Nb4InC3 (space group P63/mmc) (+1.6% uniaxial strain along [0001]) was studied in r²SCAN, where its volume equals 13.6 Å^3/atom.
Within PBEsol, rhombohedral PtAu (space group R-3m) (biaxially strained by +1.6% in the (0001) plane) is found to have a volume of 16.3 Å^3/atom.
Within SCAN, NbWMo (space group P3m1) (-1% biaxial strain in the (0001) plane) is found to have a volume of 16.1 Å^3/atom.
Within LDA, gray tin (Sn) (under 0.5 GPa) is found to have a volume of 34.0 Å^3/atom. In the lab, Sn (Fd-3m) at ambient pressure shows a volume of 34.19 Å³/atom (diffraction).